First-principles data

- tetragonal indium gallium aluminum phosphide In₂GaAl₃P₆ in P-4m2, biaxially strained by -1% in the (110) plane: optB88-vdW hole effective mass (harmonic mean over directions) 0.269 m_e
- SnGe4Si7 in Cm: r2SCAN meta-GGA hole effective mass (harmonic mean over directions) 0.166 m_e
- beta-LuBO₃, biaxially strained by +2% in the (0001) plane: PBE+D3(BJ) hole effective mass (harmonic mean over directions) 1.359 m_e, strain-induced change in total energy 7.832 meV/atom, mean in-plane stress (negative in compression) 5.428 GPa
- orthorhombic TiF₂Cl₂ in Cmmm, biaxially strained by +0.5% in the (010) plane: r2SCAN meta-GGA (remark: doubtful) hole effective mass (harmonic mean over directions) 1.532 m_e
- Al2B4N3P3 in Amm2: PBE+D3(BJ) hole effective mass (harmonic mean over directions) 0.552 m_e
- tetragonal strontium hafnium lead oxide Sr₂HfPbO₆ in P4/mmm: r²SCAN+rVV10 (remark: doubtful) hole effective mass (harmonic mean over directions) 0.549 m_e
- monoclinic indium gallium aluminum selenide InGaAl₂Se₆ in Cm: DFT (PBE) hole effective mass (harmonic mean over directions) 0.743 m_e
- monoclinic CdMg₂ZnS₃Se in Cm: PBEsol+D3(BJ) hole effective mass (harmonic mean over directions) 0.485 m_e
- monoclinic indium gallium aluminum nitride InGaAl₂N₄ in Pm, biaxially strained by -1.2% in the (010) plane: DFT (PBEsol) hole effective mass (harmonic mean over directions) 0.609 m_e, strain-induced change in total energy 3.930 meV/atom, mean in-plane stress (negative in compression) -4.296 GPa
- tetragonal ordered Mg₀.₆Cd₀.₄O in I4/mmm, +2.4% biaxial (100) strain at constant perpendicular cell length: DFT (PBE) (remark: doubtful) hole effective mass (harmonic mean over directions) 0.704 m_e
- rutile-type MgH₂, at p = 8 GPa: vdW-DF-C09 hole effective mass (harmonic mean over directions) 0.910 m_e
- monoclinic K₄Na₄SiGe₃As₈ in C2: PBEsol+D3 hole effective mass (harmonic mean over directions) 1.331 m_e
- tetragonal ordered MgS₀.₅Se₀.₅ in P4/mmm, uniaxial strain ∥ [110]: -1.5%: DFT (PBEsol) hole effective mass (harmonic mean over directions) 0.404 m_e, strain-induced change in total energy 1.747 meV/atom, uniaxial stress σ (positive in tension) -2.004 GPa
- orthorhombic magnesium cadmium zinc selenide Mg₂CdZn₂Se₅ in Imm2: vdW-DF-C09 hole effective mass (harmonic mean over directions) 0.393 m_e
- rhombohedral ordered PbS₀.₂Te₀.₈ in R3m: DFT (PBE) hole effective mass (harmonic mean over directions) 0.765 m_e
- wurtzite AlN in P63mc: PBEsol+D3(BJ) hole effective mass (harmonic mean over directions) 0.647 m_e
- B1 BaSe: DFT (PBEsol) hole effective mass (harmonic mean over directions) 0.461 m_e, temperature of fusion (T_fus) 2103 K [measured: melting point = 2053 K]
- cubic Ba₂ZnTeO₆ in Fm-3m, biaxially strained by +2% in the (001) plane: r2SCAN meta-GGA hole effective mass (harmonic mean over directions) 1.246 m_e, strain-induced change in total energy 3.259 meV/atom, mean in-plane stress (negative in compression) 1.918 GPa
- orthorhombic barium bismuth niobium oxide Ba₂BiNbO₆ in Pmm2: DFT (PBEsol) (remark: doubtful) hole effective mass (harmonic mean over directions) 1.019 m_e
- rhombohedral lead zirconium hafnium oxide Pb₂ZrHfO₆ in R3m, +1.6% [0001] uniaxial strain, lateral dimensions fixed: r2SCAN meta-GGA hole effective mass (harmonic mean over directions) 0.927 m_e, strain-induced change in total energy 2.012 meV/atom, uniaxial stress σ (positive in tension) 3.150 GPa
- wurtzite CuCl in P6₃mc, uniaxial strain ∥ [1-100]: +0.8%: DFT (PBE) hole effective mass (harmonic mean over directions) 0.901 m_e, strain-induced change in total energy 0.122 meV/atom, uniaxial stress σ (positive in tension) 0.248 GPa [measured: unstrained CuCl (F-43m): hole mass = 2 m_e]
- tetragonal cesium lead zinc bromide Cs₂PbZnBr₆ in I4/m: PBE+D3 (remark: doubtful) hole effective mass (harmonic mean over directions) 0.727 m_e
- GaAl4BN6 in P3m1: DFT (PBEsol) hole effective mass (harmonic mean over directions) 0.836 m_e
- tetragonal tin magnesium sulfide SnMgS₂ in P4mm: r²SCAN+rVV10 hole effective mass (harmonic mean over directions) 0.761 m_e